Relaxed structures from a DFT study of interstitial Co in HfS2 (P-3m1)

They can include metastable forms and reference structures, such as a clean host or a free molecule. Learned potentials proposed many of the starting structures, and made any amorphous part.

A periodic cell (CoHf36S72, charge +3), relaxed in r2SCAN+rVV10:
109
Lattice="10.8913 -6.2881 -5.8801 0 12.5762 -5.8801 10.8913 6.2881 5.8801" pbc="T T T"
Co 10.89 6.289 -8.819
S 7.249 4.186 -7.394
S 14.531 4.187 -7.395
S 10.89 4.338 -7.417
S 9.203 7.263 -7.417
S 12.578 7.263 -7.417
S 10.891 10.492 -7.394
S 9.072 1.024 -7.329
S 12.708 1.024 -7.329
S 5.42 7.346 -7.329
S 16.36 7.346 -7.33
S 7.24 10.498 -7.328
S 14.54 10.498 -7.329
S 10.891 -2.177 -7.205
S 3.559 10.522 -7.204
S 18.222 10.521 -7.203
Hf 9.022 3.133 -5.954
Hf 12.758 3.133 -5.955
Hf 7.224 6.249 -5.954
Hf 14.557 6.25 -5.954
Hf 9.092 9.485 -5.954
Hf 12.689 9.484 -5.954
Hf 10.89 0 -5.877
Hf 5.444 9.433 -5.877
Hf 16.335 9.432 -5.878
Hf 9.023 -3.132 -5.801
Hf 12.759 -3.13 -5.801
Hf 1.798 9.38 -5.801
Hf 19.983 9.38 -5.8
Hf 3.666 12.617 -5.801
Hf 18.114 12.617 -5.8
Hf 10.89 6.287 -5.687
S 10.891 2.177 -4.551
S 7.33 8.345 -4.551
S 14.45 8.344 -4.55
S 7.266 2.129 -4.492
S 14.515 2.129 -4.493
S 5.475 5.231 -4.493
S 9.029 5.214 -4.46
S 12.752 5.215 -4.461
S 16.304 5.231 -4.492
S 10.89 8.437 -4.462
S 9.099 11.507 -4.491
S 12.681 11.506 -4.492
S 9.072 -1.022 -4.425
S 12.708 -1.022 -4.424
S 3.65 8.367 -4.426
S 18.13 8.368 -4.426
S 5.469 11.519 -4.426
S 16.312 11.518 -4.425
S 10.891 -4.337 -4.34
S 1.687 11.602 -4.34
S 20.094 11.602 -4.34
S 9.059 1.066 -1.457
S 12.722 1.065 -1.456
S 5.451 7.314 -1.456
S 16.329 7.313 -1.456
S 7.283 10.487 -1.46
S 14.498 10.486 -1.46
S 1.86 1.076 -1.415
S 5.414 1.058 -1.383
S 16.367 1.059 -1.383
S 19.921 1.075 -1.414
S 3.624 4.16 -1.383
S 7.24 4.182 -1.418
S 10.89 4.191 -1.432
S 14.539 4.184 -1.419
S 18.156 4.16 -1.381
S 9.077 7.336 -1.435
S 12.705 7.337 -1.436
S 10.89 10.502 -1.415
S 9.099 13.646 -1.383
S 12.682 13.647 -1.384
S 10.89 16.716 -1.413
Hf 10.89 0.037 -0.057
Hf 5.477 9.417 -0.057
Hf 16.303 9.415 -0.057
Hf 7.273 0.024 0.004
Hf 14.509 0.023 0.004
Hf 9.078 3.157 0.003
Hf 12.703 3.158 0.004
Hf 3.652 6.288 0.003
Hf 7.276 6.287 0.002
Hf 10.891 6.289 0.003
Hf 14.504 6.288 0.003
Hf 18.127 6.289 0.003
Hf 9.08 9.42 0.002
Hf 12.7 9.42 0.003
Hf 7.271 12.555 0.002
Hf 14.507 12.553 0.002
Hf 5.476 3.161 0.063
Hf 16.302 3.162 0.063
Hf 10.891 12.543 0.063
S 10.89 2.079 1.42
S 9.077 5.241 1.441
S 12.704 5.241 1.442
S 7.242 8.393 1.422
S 10.89 8.386 1.44
S 14.538 8.393 1.423
S 3.639 2.103 1.52
S 7.281 2.091 1.466
S 14.498 2.09 1.467
S 18.14 2.104 1.519
S 5.451 5.263 1.462
S 16.329 5.264 1.462
S 9.059 11.513 1.461
S 12.721 11.512 1.463
S 10.891 14.662 1.521
Hf 10.891 6.289 5.691

A periodic cell (CoHf36S72, charge +1, atomic moments summing to 2 μB), relaxed in r2SCAN+rVV10:
109
Lattice="10.8913 -6.2881 -5.8801 0 12.5762 -5.8801 10.8913 6.2881 5.8801" pbc="T T T"
Co 10.891 6.289 -8.818
S 10.891 4.228 -7.372
S 14.523 4.19 -7.352
S 9.109 7.319 -7.374
S 12.672 7.318 -7.374
S 10.89 10.483 -7.352
S 10.89 -2.128 -7.271
S 9.077 1.036 -7.324
S 12.705 1.036 -7.325
S 7.259 4.191 -7.349
S 5.435 7.345 -7.326
S 16.348 7.344 -7.325
S 3.602 10.497 -7.271
S 7.249 10.485 -7.325
S 14.533 10.487 -7.324
S 18.182 10.499 -7.268
Hf 10.891 0 -5.881
Hf 9.057 3.138 -5.914
Hf 12.726 3.139 -5.915
Hf 7.246 6.275 -5.916
Hf 14.535 6.273 -5.918
Hf 5.446 9.432 -5.881
Hf 16.337 9.432 -5.881
Hf 9.081 9.451 -5.915
Hf 12.7 9.452 -5.916
Hf 9.056 -3.139 -5.845
Hf 12.725 -3.138 -5.846
Hf 10.89 6.287 -5.832
Hf 1.81 9.413 -5.845
Hf 19.974 9.413 -5.844
Hf 3.644 12.589 -5.844
Hf 18.139 12.592 -5.842
S 7.265 2.109 -4.468
S 10.892 2.128 -4.49
S 14.518 2.11 -4.468
S 5.46 5.237 -4.469
S 9.062 5.233 -4.466
S 12.719 5.233 -4.467
S 16.322 5.237 -4.468
S 7.289 8.368 -4.49
S 10.891 8.398 -4.466
S 14.492 8.366 -4.492
S 9.087 11.517 -4.467
S 12.697 11.516 -4.467
S 10.891 -4.228 -4.388
S 9.078 -1.036 -4.436
S 12.705 -1.036 -4.436
S 3.642 8.38 -4.436
S 18.141 8.378 -4.437
S 1.782 11.546 -4.386
S 5.455 11.52 -4.435
S 16.326 11.52 -4.436
S 20.001 11.547 -4.386
S 1.828 1.056 -1.414
S 5.431 1.051 -1.411
S 9.067 1.052 -1.441
S 12.716 1.053 -1.442
S 16.352 1.051 -1.412
S 19.955 1.055 -1.413
S 3.626 4.179 -1.412
S 7.253 4.188 -1.427
S 10.892 4.194 -1.437
S 14.531 4.186 -1.427
S 18.156 4.178 -1.412
S 5.445 7.327 -1.442
S 9.077 7.337 -1.437
S 12.706 7.337 -1.436
S 16.337 7.326 -1.441
S 7.269 10.486 -1.442
S 10.891 10.492 -1.428
S 14.512 10.486 -1.441
S 9.086 13.637 -1.413
S 12.695 13.636 -1.412
S 10.891 16.755 -1.414
Hf 7.262 0.001 0
Hf 10.893 0.01 -0.023
Hf 14.52 0.003 0
Hf 5.455 3.15 0.024
Hf 9.08 3.149 -0.001
Hf 12.703 3.149 -0.001
Hf 16.328 3.148 0.025
Hf 3.633 6.289 0
Hf 7.266 6.29 -0.001
Hf 10.891 6.288 -0.002
Hf 14.516 6.287 0
Hf 18.149 6.287 0
Hf 5.455 9.428 -0.024
Hf 9.079 9.428 -0.001
Hf 12.702 9.428 0
Hf 16.327 9.426 -0.023
Hf 7.263 12.573 -0.001
Hf 10.89 12.566 0.024
Hf 14.52 12.575 0
S 7.27 2.09 1.44
S 10.892 2.086 1.427
S 14.512 2.091 1.442
S 9.076 5.24 1.434
S 12.705 5.24 1.435
S 16.337 5.249 1.442
S 5.446 5.251 1.441
S 7.252 8.39 1.426
S 10.89 8.382 1.435
S 14.529 8.388 1.426
S 9.066 11.522 1.442
S 12.715 11.524 1.441
S 3.631 2.097 1.47
S 18.151 2.098 1.473
S 10.893 14.67 1.472
Hf 10.893 6.289 5.832

A periodic cell (CoHf36S72, charge -1), relaxed in r2SCAN+rVV10:
109
Lattice="10.8913 -6.2881 -5.8801 0 12.5762 -5.8801 10.8913 6.2881 5.8801" pbc="T T T"
Hf 10.946 6.321 -11.678
Co 12.704 7.335 -9.699
S 12.705 7.337 -7.404
S 10.896 -2.112 -7.271
S 9.083 1.034 -7.295
S 12.705 1.039 -7.296
S 7.256 4.19 -7.309
S 10.886 4.175 -7.325
S 14.526 4.176 -7.325
S 9.057 7.342 -7.323
S 16.353 7.342 -7.323
S 5.434 7.352 -7.296
S 3.619 10.495 -7.272
S 7.25 10.487 -7.294
S 10.879 10.495 -7.324
S 14.532 10.495 -7.323
S 18.161 10.487 -7.293
Hf 7.274 -0.027 -5.865
Hf 10.903 -0.031 -5.855
Hf 14.507 -0.031 -5.854
Hf 5.443 3.144 -5.873
Hf 9.068 3.13 -5.876
Hf 12.706 3.135 -5.877
Hf 3.613 6.315 -5.865
Hf 7.242 6.29 -5.877
Hf 10.867 6.275 -5.914
Hf 14.543 6.275 -5.914
Hf 9.068 9.44 -5.876
Hf 16.343 9.439 -5.876
Hf 5.422 9.459 -5.854
Hf 12.705 9.458 -5.912
Hf 19.988 9.458 -5.853
Hf 7.224 12.584 -5.854
Hf 18.187 12.584 -5.854
Hf 9.136 -3.179 -5.815
Hf 12.706 -3.209 -5.799
Hf 1.814 9.505 -5.816
Hf 3.573 12.61 -5.799
S 9.08 5.245 -4.459
S 16.329 5.245 -4.458
S 12.705 5.267 -4.485
S 10.913 8.371 -4.484
S 14.497 8.371 -4.484
S 12.704 11.521 -4.458
S 12.705 -1.052 -4.401
S 9.079 -1.028 -4.412
S 7.26 2.096 -4.442
S 10.892 2.106 -4.443
S 14.518 2.106 -4.442
S 5.443 5.241 -4.441
S 3.646 8.377 -4.412
S 7.269 8.382 -4.444
S 18.141 8.382 -4.443
S 5.44 11.53 -4.401
S 9.08 11.525 -4.442
S 16.33 11.525 -4.443
S 19.971 11.531 -4.4
S 10.866 -4.177 -4.336
S 1.814 11.501 -4.336
S 1.814 1.049 -1.455
S 9.056 1.049 -1.415
S 16.354 1.05 -1.414
S 5.426 1.053 -1.392
S 12.705 1.052 -1.428
S 19.985 1.052 -1.392
S 3.623 4.176 -1.391
S 7.229 4.173 -1.401
S 10.881 4.19 -1.419
S 14.53 4.19 -1.418
S 18.181 4.173 -1.4
S 5.436 7.322 -1.414
S 9.067 7.33 -1.418
S 12.705 7.337 -1.419
S 16.343 7.33 -1.418
S 7.263 10.479 -1.428
S 10.892 10.491 -1.418
S 14.519 10.49 -1.419
S 9.085 13.639 -1.415
S 12.705 13.662 -1.4
S 10.899 16.783 -1.391
Hf 10.88 0.014 0.004
Hf 14.529 0.014 0.004
Hf 9.044 3.145 0.017
Hf 12.706 3.147 0.007
Hf 16.366 3.146 0.017
Hf 7.245 6.26 0.016
Hf 10.884 6.285 0.009
Hf 14.526 6.285 0.01
Hf 5.451 9.419 0.004
Hf 9.077 9.432 0.007
Hf 12.705 9.44 0.009
Hf 7.275 12.578 0.004
Hf 10.907 12.603 0.017
Hf 5.384 3.11 0.064
S 10.89 2.097 1.439
S 14.521 2.097 1.439
S 12.705 5.24 1.441
S 7.259 8.384 1.439
S 10.889 8.385 1.441
S 14.521 8.386 1.44
S 9.075 11.53 1.439
S 3.654 2.111 1.544
S 7.274 2.086 1.47
S 18.136 2.086 1.47
S 9.075 5.24 1.45
S 16.336 5.241 1.451
S 5.44 5.26 1.469
S 12.706 11.529 1.451
S 10.874 14.666 1.469

A periodic cell (CoHf36S72, atomic moments summing to 1.2 μB), relaxed in r2SCAN+rVV10:
109
Lattice="10.8913 -6.2881 -5.8801 0 12.5762 -5.8801 10.8913 6.2881 5.8801" pbc="T T T"
Hf 10.925 6.308 -11.728
Co 12.658 7.305 -9.637
S 10.904 -2.106 -7.291
S 9.08 1.041 -7.307
S 12.706 1.042 -7.296
S 7.259 4.192 -7.311
S 10.89 4.192 -7.305
S 14.523 4.189 -7.304
S 5.44 7.344 -7.308
S 9.074 7.338 -7.305
S 12.713 7.341 -7.334
S 16.342 7.338 -7.303
S 3.628 10.497 -7.291
S 7.254 10.485 -7.296
S 10.888 10.485 -7.304
S 14.524 10.485 -7.303
S 18.157 10.484 -7.298
Hf 9.091 -3.163 -5.874
Hf 7.268 -0.008 -5.867
Hf 10.889 -0.014 -5.862
Hf 14.515 -0.014 -5.861
Hf 5.442 3.143 -5.878
Hf 9.067 3.13 -5.879
Hf 12.704 3.135 -5.866
Hf 3.625 6.3 -5.868
Hf 7.243 6.289 -5.879
Hf 10.864 6.274 -5.861
Hf 14.558 6.268 -5.861
Hf 5.43 9.438 -5.862
Hf 9.066 9.437 -5.866
Hf 16.346 9.439 -5.864
Hf 19.98 9.446 -5.866
Hf 1.806 9.456 -5.875
Hf 12.706 9.476 -5.86
Hf 7.244 12.579 -5.86
Hf 18.17 12.581 -5.866
Hf 12.701 -3.177 -5.827
Hf 3.598 12.59 -5.826
S 12.708 5.256 -4.452
S 10.905 8.38 -4.452
S 14.507 8.378 -4.455
S 10.846 -4.154 -4.367
S 12.704 -1.051 -4.417
S 9.071 -1.04 -4.434
S 7.258 2.1 -4.44
S 10.887 2.1 -4.439
S 14.523 2.099 -4.438
S 5.446 5.238 -4.441
S 9.07 5.238 -4.444
S 16.346 5.234 -4.44
S 3.633 8.377 -4.434
S 7.261 8.38 -4.439
S 18.153 8.382 -4.439
S 1.825 11.47 -4.367
S 5.44 11.528 -4.417
S 9.078 11.53 -4.437
S 12.704 11.54 -4.439
S 16.334 11.532 -4.438
S 19.978 11.535 -4.423
S 5.427 1.043 -1.404
S 19.972 1.044 -1.42
S 1.82 1.052 -1.44
S 9.063 1.05 -1.422
S 12.705 1.052 -1.427
S 16.344 1.051 -1.423
S 3.616 4.18 -1.404
S 7.236 4.179 -1.414
S 10.881 4.19 -1.424
S 14.526 4.192 -1.425
S 18.165 4.185 -1.419
S 5.44 7.325 -1.423
S 9.069 7.33 -1.425
S 12.704 7.335 -1.424
S 16.338 7.333 -1.425
S 7.263 10.478 -1.428
S 10.892 10.485 -1.425
S 14.519 10.484 -1.426
S 9.082 13.631 -1.424
S 12.705 13.64 -1.42
S 10.889 16.776 -1.421
Hf 10.881 0.015 0.002
Hf 14.532 0.017 0.003
Hf 5.431 3.136 0.014
Hf 9.068 3.143 0.017
Hf 12.706 3.15 0.004
Hf 16.344 3.146 0.014
Hf 7.255 6.284 0.017
Hf 10.888 6.288 0.009
Hf 14.524 6.29 0.008
Hf 5.453 9.417 0.002
Hf 9.079 9.43 0.004
Hf 12.708 9.435 0.007
Hf 7.279 12.578 0.003
Hf 10.897 12.582 0.013
S 10.891 2.099 1.442
S 14.519 2.1 1.442
S 18.151 2.097 1.449
S 9.073 5.24 1.445
S 12.704 5.241 1.44
S 16.337 5.241 1.445
S 7.262 8.384 1.443
S 10.89 8.384 1.44
S 14.522 8.386 1.441
S 9.077 11.525 1.441
S 12.706 11.529 1.444
S 10.891 14.672 1.448
S 3.652 2.109 1.523
S 7.259 2.098 1.453
S 5.445 5.24 1.452

A periodic cell (CoHf36S72, charge +2, atomic moments summing to 2.9 μB), relaxed in r2SCAN+rVV10 with forces of up to 0.11 eV/Å left:
109
Lattice="10.8913 -6.2881 -5.8801 0 12.5762 -5.8801 10.8913 6.2881 5.8801" pbc="T T T"
Co 10.891 6.288 -8.822
S 10.893 -2.133 -7.271
S 9.077 1.045 -7.32
S 12.704 1.047 -7.321
S 7.264 4.193 -7.347
S 14.516 4.195 -7.347
S 10.886 4.272 -7.33
S 5.447 7.336 -7.317
S 9.148 7.296 -7.329
S 12.635 7.301 -7.327
S 16.337 7.338 -7.319
S 3.595 10.499 -7.269
S 7.262 10.478 -7.318
S 10.892 10.48 -7.348
S 14.524 10.481 -7.319
S 18.187 10.497 -7.27
Hf 9.042 -3.13 -5.86
Hf 10.892 0 -5.881
Hf 9.037 3.127 -5.899
Hf 12.74 3.13 -5.9
Hf 7.232 6.26 -5.897
Hf 14.55 6.264 -5.899
Hf 5.445 9.432 -5.881
Hf 16.338 9.433 -5.881
Hf 9.086 9.473 -5.898
Hf 12.699 9.476 -5.9
Hf 10.895 6.285 -5.673
S 7.258 2.104 -4.46
S 10.89 2.132 -4.49
S 14.522 2.107 -4.463
S 5.452 5.232 -4.462
S 16.329 5.233 -4.463
S 7.295 8.366 -4.492
S 14.489 8.368 -4.492
S 9.088 11.527 -4.461
S 12.696 11.528 -4.46
S 10.896 -4.271 -4.431
S 9.08 -1.046 -4.44
S 12.705 -1.044 -4.44
S 9.041 5.216 -4.419
S 12.745 5.216 -4.416
S 3.63 8.387 -4.441
S 10.893 8.425 -4.419
S 18.151 8.384 -4.441
S 5.444 11.528 -4.443
S 16.337 11.527 -4.441
S 1.744 11.568 -4.431
S 20.038 11.564 -4.434
S 1.851 1.072 -1.462
S 19.929 1.072 -1.465
S 10.89 16.727 -1.461
S 5.439 1.056 -1.418
S 9.068 1.053 -1.446
S 12.716 1.054 -1.446
S 16.346 1.056 -1.417
S 3.633 4.184 -1.421
S 7.251 4.186 -1.425
S 10.892 4.194 -1.438
S 14.533 4.184 -1.424
S 18.152 4.181 -1.418
S 5.446 7.325 -1.445
S 9.078 7.337 -1.437
S 12.705 7.337 -1.435
S 16.338 7.323 -1.443
S 7.271 10.485 -1.444
S 10.891 10.493 -1.426
S 14.512 10.485 -1.443
S 9.087 13.625 -1.42
S 12.695 13.626 -1.42
Hf 3.659 0.028 0.017
Hf 7.268 0.009 -0.001
Hf 10.892 0.02 -0.031
Hf 14.517 0.009 0
Hf 18.124 0.024 0.019
Hf 1.855 3.161 0.019
Hf 5.46 3.154 0.031
Hf 9.084 3.152 -0.001
Hf 12.701 3.152 0
Hf 16.324 3.153 0.033
Hf 3.638 6.29 -0.001
Hf 7.272 6.289 0
Hf 10.891 6.288 0
Hf 14.511 6.287 0.001
Hf 18.145 6.286 0.001
Hf 5.46 9.423 -0.032
Hf 9.082 9.424 0.001
Hf 12.7 9.425 0.002
Hf 16.322 9.422 -0.03
Hf 7.266 12.568 0
Hf 10.891 12.558 0.032
Hf 14.515 12.568 0.001
Hf 9.084 15.677 0.019
Hf 12.696 15.68 0.018
S 7.271 2.092 1.443
S 10.892 2.084 1.427
S 14.512 2.092 1.445
S 9.078 5.24 1.436
S 12.704 5.24 1.437
S 5.446 5.253 1.443
S 16.337 5.251 1.445
S 7.25 8.392 1.425
S 10.891 8.382 1.438
S 14.532 8.39 1.426
S 9.067 11.523 1.446
S 12.715 11.524 1.447
S 3.627 2.095 1.467
S 18.159 2.093 1.467
S 10.891 14.674 1.469
Hf 10.888 6.291 5.672

A periodic cell (CoHf18S36, charge +1, atomic moments summing to 2 μB), relaxed in r2SCAN+rVV10 with forces of up to 0.26 eV/Å left:
55
Lattice="10.8913 0 0 5.4457 9.4321 0 0 0 11.7602" pbc="T T T"
Hf 7.304 6.266 0.024
Hf 5.499 9.399 0.027
Hf 9.114 9.403 0.023
Hf 1.863 3.105 0.052
Hf 3.683 6.263 0.051
Hf 10.933 6.264 0.053
S 7.307 2.072 1.391
S 3.696 2.073 1.46
S 10.921 2.072 1.46
S 5.493 5.193 1.458
S 9.117 5.194 1.456
S 12.754 5.209 1.474
S 7.308 8.355 1.469
S 10.95 8.371 1.458
S 14.554 8.368 1.458
Co 7.29 2.048 3.69
S 7.3 4.202 4.442
S 1.855 0.998 4.497
S 5.449 0.994 4.457
S 9.152 0.989 4.453
S 10.907 4.146 4.477
S 3.695 4.151 4.474
S 5.504 7.315 4.496
S 9.102 7.316 4.496
S 12.747 7.334 4.476
Hf 1.858 3.116 5.901
Hf 5.489 3.11 5.935
Hf 9.116 3.109 5.934
Hf 3.669 6.259 5.903
Hf 7.304 6.262 5.944
Hf 10.936 6.257 5.901
Hf 12.744 9.406 5.942
Hf 5.493 9.401 5.95
Hf 9.104 9.394 5.954
S 12.746 5.208 7.332
S 3.672 2.076 7.355
S 7.3 2.069 7.365
S 10.933 2.078 7.354
S 5.48 5.204 7.35
S 9.127 5.196 7.351
S 7.299 8.35 7.372
S 10.941 8.347 7.355
S 14.553 8.348 7.354
S 5.487 1.017 10.335
S 9.13 1.017 10.339
S 3.65 4.18 10.342
S 7.308 4.167 10.338
S 10.964 4.178 10.341
S 12.754 7.277 10.341
S 1.86 1.023 10.355
S 5.489 7.308 10.356
S 9.125 7.306 10.36
Hf 5.447 3.14 11.722
Hf 9.171 3.142 11.721
Hf 12.753 9.354 11.72

A periodic cell (CoHf36S72, charge +2, atomic moments summing to 2.8 μB), relaxed in r2SCAN+rVV10:
109
Lattice="10.8913 -6.2881 -5.8801 0 12.5762 -5.8801 10.8913 6.2881 5.8801" pbc="T T T"
Hf 10.892 6.288 -11.548
S 10.89 -2.098 -7.334
S 9.065 1.057 -7.322
S 12.714 1.058 -7.322
S 7.252 4.19 -7.305
S 10.889 4.195 -7.314
S 14.529 4.188 -7.304
S 5.446 7.326 -7.325
S 9.076 7.336 -7.314
S 12.703 7.336 -7.314
S 16.333 7.324 -7.323
S 3.622 10.485 -7.337
S 7.27 10.485 -7.325
S 10.889 10.489 -7.305
S 14.509 10.485 -7.324
S 18.153 10.483 -7.337
Hf 9.077 -3.105 -5.891
Hf 12.704 -3.1 -5.891
Hf 7.265 0.012 -5.877
Hf 10.889 0.025 -5.906
Hf 14.515 0.013 -5.876
Hf 9.079 3.155 -5.877
Hf 12.7 3.154 -5.877
Hf 3.641 6.29 -5.879
Hf 7.269 6.289 -5.878
Hf 10.889 6.289 -5.877
Hf 14.509 6.289 -5.877
Hf 18.138 6.287 -5.877
Hf 1.846 9.416 -5.893
Hf 5.463 9.422 -5.91
Hf 9.079 9.423 -5.878
Hf 12.699 9.423 -5.878
Hf 16.314 9.421 -5.907
Hf 19.927 9.413 -5.892
Hf 3.659 12.558 -5.894
Hf 7.264 12.565 -5.88
Hf 14.514 12.565 -5.878
Hf 18.118 12.555 -5.894
Hf 5.464 3.157 -5.848
Hf 16.316 3.155 -5.847
Hf 10.889 12.554 -5.85
S 9.085 -1.047 -4.458
S 12.694 -1.046 -4.457
S 3.633 8.396 -4.46
S 7.25 8.389 -4.451
S 18.144 8.393 -4.457
S 5.436 11.52 -4.462
S 16.341 11.519 -4.459
S 10.89 -4.147 -4.414
S 7.27 2.093 -4.432
S 10.89 2.089 -4.449
S 14.509 2.093 -4.431
S 9.075 5.242 -4.441
S 12.703 5.242 -4.441
S 5.446 5.253 -4.433
S 16.333 5.252 -4.431
S 10.889 8.383 -4.442
S 14.527 8.388 -4.45
S 1.853 11.506 -4.413
S 9.064 11.521 -4.434
S 12.713 11.521 -4.433
S 19.926 11.507 -4.417
S 10.889 4.15 -1.459
S 9.035 7.359 -1.46
S 12.743 7.358 -1.456
S 1.743 1.015 -1.444
S 9.085 1.049 -1.42
S 12.694 1.049 -1.417
S 20.038 1.009 -1.446
S 5.446 1.052 -1.437
S 16.333 1.052 -1.436
S 3.632 4.197 -1.435
S 7.287 4.21 -1.391
S 14.492 4.211 -1.39
S 18.147 4.195 -1.434
S 5.452 7.345 -1.414
S 16.329 7.346 -1.416
S 10.89 10.448 -1.391
S 7.255 10.47 -1.415
S 14.525 10.472 -1.418
S 9.073 13.62 -1.435
S 12.703 13.622 -1.436
S 10.885 16.848 -1.442
Hf 10.885 6.291 -0.202
Hf 5.443 3.145 0.003
Hf 9.075 3.103 0.017
Hf 12.701 3.106 0.016
Hf 16.335 3.145 0.004
Hf 7.23 6.309 0.021
Hf 14.552 6.312 0.019
Hf 9.041 9.449 0.021
Hf 12.742 9.452 0.018
Hf 10.889 12.577 0.003
S 3.6 2.08 1.398
S 7.254 2.092 1.44
S 14.522 2.094 1.44
S 18.178 2.079 1.398
S 5.441 5.238 1.442
S 16.338 5.239 1.442
S 9.144 5.274 1.45
S 10.893 8.307 1.448
S 9.074 11.532 1.442
S 12.706 11.534 1.44
S 10.888 14.706 1.397
S 10.889 2.099 1.461
S 12.633 5.28 1.454
S 7.264 8.382 1.464
S 14.518 8.384 1.463
Co 10.9 6.283 2.95

A periodic cell (CoHf18S36, charge +3), relaxed in HSE06:
55
Lattice="10.8913 0 0 5.4457 9.4321 0 0 0 11.7602" pbc="T T T"
Hf 3.665 0.034 0.091
Hf 7.251 0.031 0.091
Hf 1.868 3.143 0.094
Hf 9.036 3.142 0.095
Hf 7.244 6.249 0.095
Hf 3.661 6.258 0.1
Hf 10.896 6.284 0.099
Hf 5.451 3.142 0.15
S 10.895 1.912 1.528
S 9.068 5.231 1.51
S 12.724 5.231 1.512
S 10.898 8.393 1.511
S 7.11 8.473 1.527
S 14.681 8.473 1.535
S 3.628 2.086 1.555
S 7.282 2.082 1.554
S 5.453 5.253 1.557
Co 0.002 0.002 2.938
S 1.66 0.965 4.34
S 9.232 0.963 4.349
S 10.888 4.182 4.316
S 12.713 7.35 4.319
S 9.06 7.354 4.319
S 5.444 7.522 4.346
S 5.443 1.043 4.362
S 3.618 4.204 4.358
S 7.271 4.206 4.363
Hf 10.89 6.294 5.723
Hf 5.443 3.152 5.774
Hf 9.097 3.189 5.777
Hf 12.683 3.182 5.773
Hf 7.305 6.295 5.779
Hf 14.472 6.29 5.779
Hf 9.09 9.405 5.782
Hf 12.675 9.402 5.782
Hf 10.882 0.002 6.126
S 3.583 2.08 7.161
S 7.303 2.074 7.16
S 5.439 5.301 7.156
S 9.091 5.255 7.2
S 12.683 5.255 7.194
S 10.888 8.367 7.198
S 10.893 2.186 7.3
S 14.447 8.349 7.301
S 7.333 8.353 7.303
S 1.893 1.086 10.33
S 9.01 1.083 10.332
S 5.449 7.251 10.329
S 5.453 1.068 10.436
S 3.656 4.182 10.442
S 7.25 4.182 10.434
S 10.902 4.135 10.477
S 9.038 7.363 10.472
S 12.759 7.355 10.473
Hf 0.015 -0.001 11.508

A periodic cell (CoHf18S36, charge +1, net moment 2 μB), relaxed in HSE06:
55
Lattice="10.8913 0 0 5.4457 9.4321 0 0 0 11.7602" pbc="T T T"
Hf 3.651 0.017 0.029
Hf 7.26 0.017 0.033
Hf 1.839 3.159 0.028
Hf 9.07 3.157 0.029
Hf 3.645 6.283 0.032
Hf 7.264 6.281 0.03
Hf 10.9 6.295 0.035
Hf 5.454 3.153 0.054
S 3.631 2.099 1.471
S 7.278 2.099 1.474
S 10.901 2.068 1.473
S 9.08 5.246 1.46
S 12.718 5.248 1.46
S 5.455 5.257 1.475
S 7.239 8.41 1.476
S 10.899 8.391 1.461
S 14.565 8.411 1.478
Co 0.002 0.003 2.939
S 1.776 1.026 4.395
S 5.442 1.045 4.413
S 9.102 1.026 4.397
S 3.623 4.189 4.413
S 7.261 4.19 4.413
S 10.887 4.178 4.398
S 9.063 7.336 4.4
S 12.71 7.336 4.401
S 5.44 7.367 4.4
Hf 5.441 3.142 5.838
Hf 9.078 3.155 5.843
Hf 12.697 3.153 5.841
Hf 7.271 6.279 5.845
Hf 10.887 6.282 5.819
Hf 14.502 6.277 5.846
Hf 9.081 9.419 5.84
Hf 12.691 9.418 5.844
Hf 16.33 9.427 5.934
S 3.613 2.086 7.257
S 7.269 2.086 7.258
S 10.888 2.114 7.298
S 9.081 5.241 7.271
S 12.692 5.239 7.27
S 5.441 5.251 7.261
S 7.277 8.37 7.296
S 10.885 8.369 7.266
S 14.497 8.368 7.297
S 1.845 1.067 10.336
S 9.064 1.066 10.338
S 5.453 7.322 10.336
S 5.456 1.067 10.367
S 3.649 4.197 10.364
S 7.261 4.196 10.363
S 10.9 4.185 10.372
S 9.071 7.35 10.374
S 12.728 7.35 10.377
Hf 0.011 0.009 11.699

A periodic cell (CoHf18S36, net moment 1 μB), relaxed in HSE06 with forces of up to 0.19 eV/Å left:
55
Lattice="10.8913 0 0 5.4457 9.4321 0 0 0 11.7602" pbc="T T T"
Hf 0.029 0.013 0.034
Hf 1.813 3.115 0.02
Hf 3.633 6.281 0.008
Hf 12.701 9.426 0.002
S 7.257 2.096 1.42
S 5.449 5.232 1.409
S 9.069 5.236 1.418
S 12.699 5.232 1.438
S 10.878 8.382 1.434
S 14.52 8.38 1.442
S 3.675 2.133 1.47
S 10.841 2.13 1.489
S 7.257 8.289 1.476
Co 1.822 0.997 2.124
S 1.813 1.063 4.444
S 5.44 1.06 4.449
S 12.712 7.344 4.437
S 5.454 7.35 4.449
S 9.073 7.351 4.449
S 9.089 1.055 4.451
S 3.632 4.193 4.451
S 7.262 4.201 4.454
S 10.9 4.194 4.454
Hf 7.263 0.01 5.86
Hf 5.452 3.154 5.89
Hf 9.075 3.154 5.885
Hf 12.713 3.186 5.915
Hf 3.638 6.294 5.862
Hf 7.263 6.293 5.888
Hf 10.893 6.298 5.861
Hf 9.104 9.425 5.906
Hf 16.309 9.418 5.913
S 3.627 2.096 7.313
S 7.263 2.094 7.31
S 10.903 2.097 7.309
S 5.443 5.251 7.312
S 9.085 5.252 7.308
S 12.71 5.266 7.313
S 7.267 8.403 7.312
S 10.905 8.387 7.309
S 14.511 8.383 7.315
S 1.811 1.044 10.297
S 5.452 1.036 10.324
S 9.087 1.041 10.341
S 3.617 4.185 10.329
S 7.266 4.179 10.304
S 10.895 4.181 10.327
S 5.444 7.346 10.333
S 9.083 7.33 10.305
S 12.702 7.329 10.336
Hf 5.441 3.133 11.733
Hf 9.069 3.141 11.738
Hf 7.265 6.283 11.719
Hf 3.601 0.002 11.754
Hf 10.879 6.282 11.758
